Calculated properties

According to DFT-PBEsol, a (111) surface slab of AuGa$_2$ (about 14 Å thick, with Sn for the outermost Ga) has a mean distance to the nearest neighbour of 2.645 Å, a height between the outermost atoms of 12.96 Å and a distance from a replaced site to the nearest atom of the rest of the film of 2.768 Å.
At the DFT-PBEsol level, CdMnTe2 (P-3m1) shows a lattice constant a of 4.124 Å, a lattice constant c of 6.784 Å, a density of 7.024 g/cm³, a mean distance to the nearest neighbour of 2.884 Å and a shortest distance between two atoms of 2.843 Å.
According to DFT (LDA), WMoS$_2$Se$_2$ (P-6m2) has a theoretical widest gap near the Fermi level of 0.576 eV and a theoretical gap between filled and empty levels of 0.576 eV. As measured, WMoS2Se2 (alloy, P63/mmc) has an optical gap of 1.74 eV (nanostructure, UV-Vis absorbance).
According to DFT-PBE, Fe$_3$Co (Cmmm) has a volume of 12 Å³/atom.
According to PBE+D3, AlInP$_6$O$_{18}$ (P1) has a volume of 12 Å³/atom.
At the B3LYP level, Zr2HfTiO8 (Immm) (remark: doubtful: it includes the strain energy of another functional's geometry) shows an energy of mixing from ZrTiO4 and ZrHfO4 in the Cmmm structure of 3.363 meV/atom.
At the PBE+D3(BJ) level, β-trigermanium tetranitride shows a formation energy of -0.1 eV/atom. When Ge3N4 (phase not stated) is measured, the formation enthalpy is -0.0935 eV/atom (298 K).
At the PET-OMAD-S (machine-learned potential) level, the (100) facet of WGeSi (I4mm) (9.9 Å film) shows a surface energy of 2.4 J/m2.
At the PBE+D3(BJ) level, Sn on the Al site (Sn$_{Al}$) in aluminium thiophosphate (AlPS$_4$) (P-42c) (1 in 4) shows a net spin moment of the cell of 0.998 μB and a largest spin moment on one atom of 0.201 μB.
According to DFT-r2SCAN, a neutral vacant O site (Vac$_{O}$) in wurtzite magnesium monoxide (36-atom cell, O-rich) has a formation energy of 6.8 eV.
At the optB88-vdW level, Ba$_2$TeS (P4/mmm) shows a volume of 39 Å³/atom.
At the PET-MAD-S 1.6 (machine-learned potential) level, TiMo2WGe8 (Pm) shows a transverse speed of sound in a polycrystal of 3.407 km/s and an elastic Debye temperature of 447.0 K.
At the DFT-r2SCAN level, the (100) facet of Hf$_4$ZrC$_5$ (C2/m) (18.9 Å film) shows a density of states within about 0.2 eV of the Fermi level of 0.296 states/eV per atom.
According to rev-vdW-DF2, the (010) facet of ZrTiNbN$_3$ (Imm2) (8.8 Å film) (remark: doubtful: it includes the strain energy of another functional's geometry) has a surface energy of 1.6 J/m2.
According to SCAN, Ba$_2$CaPbO (P4/mmm) (remark: doubtful: it includes the strain energy of another functional's geometry) has an energy of mixing from Ba3PbO and Ca3PbO in the Pm-3m structure of 76.93 meV/atom.
According to DFT-PBE, SnGe$_3$ (P-4m2) has a density of 5.196 g/cm³, a mean distance to the nearest neighbour of 2.566 Å, a lattice constant a of 4.231 Å, a lattice constant c of 6.009 Å, a mean distance from Ge to its 4 nearest neighbours of 2.576 Å and a mean distance from Sn to its 4 nearest neighbours of 2.656 Å.
At the DFT-PBE level, a neutral Ge vacancy in Si4C3Ge (P-43m) (64-atom cell, from the pure elements) (remark: doubtful) shows a formation energy of 0.3 eV.
At the PET-OMat-S (machine-learned potential) level, TaNbW$_2$Si$_8$ (Cmm2) shows a bulk modulus of 191 GPa.
According to r2SCAN+SOC, As on the Si site (As$_{Si}$) (site 3 of 4) in Sn$_2$GeSi$_2$ (Imm2) (25% As) has a density of states within about 0.4 eV of the Fermi level of 0.163 states/eV per atom.
According to DFT (LDA), the (001) facet of rutile vanadium(IV) oxide (4.2 Å film) has a work function of 4.7 eV. Measurements on VO2 (P21/c) find a work function of 4.81 eV.
According to DFT-r2SCAN, a (100) surface slab of KMgBi (about 7 Å thick (on the ordered crystal's own axes)) has an ionization potential of 3.7 eV.
According to r2SCAN+rVV10, Sn on the Si site (Sn$_{Si}$) in MnP-type nickel monosilicide (1 in 16) has a density of states within about 0.4 eV of the Fermi level of 0.263 states/eV per atom.
According to RPBE, a neutral vacant O site (Vac$_{O}$) (next to 2 Ge and 1 Sn) in SnGeO$_4$ (Cmmm) (24-atom cell, from the pure elements) (remark: doubtful: it includes the strain energy of another functional's geometry) has a formation energy of 3.1 eV.
According to DFT-PBEsol, ScInN$_2$ (R-3m) has a mean electronic relative permittivity of 9.093 and a long-wavelength refractive index (mean over directions) of 3.015.
At the DFT-PBEsol level, Pt on the Ni site (Pt$_{Ni}$) (next to 8 Al and 6 Ni) in CoNi$_3$Al$_4$ (P4/mmm) (under +1.5% of biaxial strain in the (001) plane, 16.7% Pt) shows a lattice constant a of 4.099 Å, a lattice constant c of 5.725 Å, a mean distance from the doped site to its 14 nearest neighbours of 2.698 Å and a change in volume per atom of 2.326 %.
According to PBE+D3(BJ), Cs$_2$GeCS (P-6m2) (remark: doubtful) has a density of states within about 0.2 eV of the Fermi level of 0.584 states/eV per atom.
At the DFT-PBE level, Mg on the In site (Mg$_{In}$) (12-fold site) in In$_3$Ga$_2$ (I4/mmm) (1 in 15) (remark: doubtful) shows a density of states within about 0.4 eV of the Fermi level of 0.364 states/eV per atom.
According to PBE+D3(BJ), a freestanding sheet of TiSnSe$_4$ (P2$_1$/m) (2 layers) (remark: doubtful: the gap is so narrow that the bands may be crossed or inverted) has a theoretical band gap of 0.1 eV.
According to PET-OMAD-S (machine-learned potential), TaCrC$_2$ (P-6m2) has a volume of 11 Å³/atom.
At the LDA (VWN) level, CdBrCl (Cm) shows a theoretical band gap of 2.6 eV.
According to AM05, the (110) facet of YScN$_2$ (P4/mmm) (9.4 Å film) has a theoretical band gap of 0.0 eV.
At the rev-vdW-DF2 level, a freestanding sheet of Sb$_3$GaSe$_4$Te$_2$ (Cm) (1 layer) (remark: doubtful) shows an ionization potential of 5.1 eV.